Calculated properties

compound	symmetry	system	lab value	functional	remark	result
LaNb<sub>2</sub>Fe<sub>9</sub>	C2/m, No. 12	titanium atom occupying a niobium lattice site (TiNb), substitution level 1/6	-	BEEF-vdW	doubtful: it includes the strain energy of another functional's geometry	substitution energy -0.45 eV
MgGa<sub>2</sub> (0001) surface	P6<sub>3</sub>/mmc, No. 194	slab thickness = 10.2 Å	-	PBEsol	-	surface energy 1.38 J/m²
Ba<sub>2</sub>Ga<sub>3</sub>Si	P-6m2, No. 187	neutral barium self-interstitial (Ba<sub>i</sub>), 24-atom host supercell	-	rMGGAC	-	density of states within about 0.4 eV of the Fermi level 0.409 states/eV per atom
Y<sub>5</sub>AgS<sub>4</sub>	C2/m, No. 12	-	-	PET-MAD-S 1.6 (machine-learned potential)	-	shear modulus (Hill average) 33.56 GPa; Young's modulus (Hill average) 88.41 GPa; highest zone-centre vibration of the computed cell 270.1 cm⁻¹; Poisson's ratio (Hill average) 0.317; longitudinal speed of sound in a polycrystal 4.962 km/s; transverse speed of sound in a polycrystal 2.568 km/s
GaAlAsSb	R3m, No. 160	-	-	r2SCAN	-	lattice constant a 4.186 Å; lattice constant c 41.03 Å; density 4.694 g/cm³; mean distance to the nearest neighbour 2.524 Å; shortest distance between two atoms 2.461 Å
Nb<sub>2</sub>WMo<sub>8</sub> (001) surface	C2/m, No. 12	slab thickness = 20.4 Å	-	r2SCAN	-	mean distance to the nearest neighbour 2.678 Å; distance between the film's outermost nuclei 19.46 Å; shortest distance between two atoms 2.502 Å
Sr<sub>2</sub>CdO<sub>3</sub> (11-20) surface	P-3m1, No. 164	slab thickness = 10.6 Å	-	r2SCAN	-	ionization potential 3.80 eV
YSc<sub>2</sub>Pd<sub>4</sub>Zn	R-3m, No. 166	-	-	HSE06	-	calculated band gap 0.00 eV
MgIn<sub>2</sub>P<sub>2</sub>	P6<sub>3</sub>/mmc, No. 194	-	-	r²SCAN+D4	-	volume 22.6 Å³ per atom
Hf<sub>3</sub>Si	Pm-3m, No. 221	-	-	r²SCAN+SOC	doubtful: it includes the strain energy of another functional's geometry	energy of formation -0.28 eV per atom
Zr2CoGa3	-	(10-10) film, about 9 Å thick (on the ordered crystal's own axes), with Si for the outermost Ga	-	LDA	-	density of states within about 0.2 eV of the Fermi level 0.924 states/eV per atom
UV2O6	P-31m	(11-20) surface, 4.9 Å film	-	PBEsol	doubtful	work function 4.78 eV
Pd<sub>5</sub>Si	Cmcm, No. 63	neutral vacancy on the palladium sublattice (VPd) (next to 11 Pd and 1 Si), 36-atom host supercell	-	r2SCAN	-	mean outward shift of the defect site's first shell of neighbours -0.059 Å; largest shift of a host atom 0.149 Å
TiIrZn<sub>2</sub> (100) surface	P2<sub>1</sub>/m, No. 11	slab thickness = 9.9 Å	-	rVV10	-	density of states within about 0.2 eV of the Fermi level 0.647 states/eV per atom
Cu<sub>2</sub>CrS<sub>4</sub>	P-42m, No. 111	-	-	HISS	-	calculated smallest direct gap 1.540 eV
M'-YTaO4	P2/c	Ir substituting for Y, 1 in 4	YTaO4 (P2/c): optical gap = 5.1 eV (at an unstated temperature, from absorption and luminescence, on a powder)	DD-RSH-CAM	-	calculated widest gap near the Fermi level 5.029 eV; calculated gap between filled and empty levels 5.029 eV
Pt<sub>2</sub>SSe<sub>3</sub>	P2<sub>1</sub>/m, No. 11	2D sheet, number of layers: 2	-	r²SCAN+D3(BJ)	-	electron affinity 4.67 eV
Au<sub>3</sub>Ag<sub>12</sub>In	P4/mmm, No. 123	neutral vacancy on the silver sublattice (VAg) (site 1 of 5), 32-atom supercell, referenced to the pure elements	-	SevenNet-0 (machine-learned potential)	-	defect formation energy 0.57 eV
CdZn<sub>5</sub>S<sub>6</sub>	Cm, No. 8	-	-	HSE12	-	calculated widest gap near the Fermi level 3.457 eV; calculated gap between filled and empty levels 3.457 eV
Ba2SrAg	R3m	neutral Sr vacancy, 28-atom cell	-	vdW-DF-cx	-	density of states within about 0.4 eV of the Fermi level 0.933 states/eV per atom
Pb<sub>2</sub>Sb<sub>2</sub>O<sub>4</sub>ICl	Amm2, No. 38	-	-	MS0	-	volume 21.1 Å³ per atom
Zr<sub>4</sub>NbC<sub>2</sub>N<sub>3</sub>	R3m, No. 160	tin atom occupying a zirconium lattice site (SnZr) (site 2 of 4), with 6.25% tin	-	HISS	doubtful: the cells may differ in a second way, such as a distortion that only some of them made, so their differences needn't come from the stated change	density of states within about 0.4 eV of the Fermi level 0.159 states/eV per atom
MgMnP	P4/nmm, No. 129	-	-	HSE06	-	net moment 1.30 μB per atom
BiB2O4F	P32	Zn substituting for B (next to 1 F and 3 O), 1 in 6	-	TM	-	net spin moment of the cell 1 μB; largest spin moment on one atom 0.477 μB